{"compound": "GaNb", "space_group": "Cmcm", "system": "biaxial ε∥ = -1.5%, (010) plane", "method": "r2SCAN", "remark": "without LO-TO splitting", "top zone-centre optical mode [cm-1]": 312}
{"compound": "MgZn3Se2Te2", "space_group": "P3m1", "system": "-3.6% biaxial strain in the (0001) plane", "method": "vdW-DF-cx", "remark": "without LO-TO splitting", "top zone-centre optical mode [cm-1]": 322}
{"compound": "La2Rh", "space_group": "Fm-3m", "method": "optPBE-vdW", "remark": "without LO-TO splitting", "top zone-centre optical mode [cm-1]": 103}
{"compound": "AsBr4Fr2I", "space_group": "I4mm", "method": "PBEsol", "remark": "without LO-TO splitting", "top zone-centre optical mode [cm-1]": 226}
{"compound": "Ag2In2MgSr", "space_group": "P-3m1", "system": "shear strain of +3% between the [1-100] and [0001] directions", "method": "r2SCAN", "remark": "without LO-TO splitting", "top zone-centre optical mode [cm-1]": 190}
{"compound": "wurtzite ZnO", "space_group": "P63mc", "system": "+4.5% shear strain between [1-100] and [11-20]", "method": "PET-OMat-S (machine-learned potential)", "remark": "without LO-TO splitting", "top zone-centre optical mode [cm-1]": 513, "lab value": "ZnO (P63mc): highest zone-centre phonon = 552 cm⁻¹ (the silent B1 mode, at 10 K, by inelastic neutron scattering, on a single crystal)"}
{"compound": "orthorhombic Sb2Se3", "space_group": "Pnma", "system": "+2% uniaxial strain along [001]", "method": "MACE-MPA-0+D3(BJ) (machine-learned potential)", "remark": "without LO-TO splitting", "top zone-centre optical mode [cm-1]": 204, "lab value": "Sb2Se3 (Pnma): highest zone-centre phonon = 213 cm⁻¹ (at 300 K, by Raman spectroscopy, on a single crystal)"}
{"compound": "C2LaNY2", "space_group": "P-3m1", "system": "biaxial ε∥ = -2%, (0001) plane", "method": "PBEsol", "remark": "without LO-TO splitting", "top zone-centre optical mode [cm-1]": 472}
{"compound": "D1a Ni4W", "system": "-2% [100] uniaxial strain", "method": "CHGNet 0.3.0 (machine-learned potential)", "remark": "without LO-TO splitting", "top zone-centre optical mode [cm-1]": 224}
{"compound": "ordered ZnSe0.25Te0.75", "space_group": "P4/mmm", "method": "LDA", "remark": "without LO-TO splitting", "top zone-centre optical mode [cm-1]": 164}
{"compound": "CaCdO2", "space_group": "P3121", "method": "r2SCAN", "remark": "without LO-TO splitting", "top zone-centre optical mode [cm-1]": 518}
{"compound": "Hg3La2Sr", "space_group": "P4/mmm", "system": "shear strain of +3% between the [100] and [001] directions", "method": "PET-MAD-S 1.6 (machine-learned potential)", "remark": "without LO-TO splitting", "top zone-centre optical mode [cm-1]": 114}
{"compound": "rock-salt NZr", "method": "r2SCAN", "remark": "without LO-TO splitting", "top zone-centre optical mode [cm-1]": 488}
{"compound": "CoGeNiSi3", "space_group": "R3m", "system": "+0.8% [0001] uniaxial strain", "method": "SevenNet-l3i5 (machine-learned potential)", "remark": "without LO-TO splitting", "top zone-centre optical mode [cm-1]": 357}
{"compound": "AsCaMgSbSr", "space_group": "Cmc21", "method": "r2SCAN", "remark": "without LO-TO splitting", "top zone-centre optical mode [cm-1]": 272}
{"compound": "B1 HfN", "method": "SG4", "remark": "without LO-TO splitting", "top zone-centre optical mode [cm-1]": 515}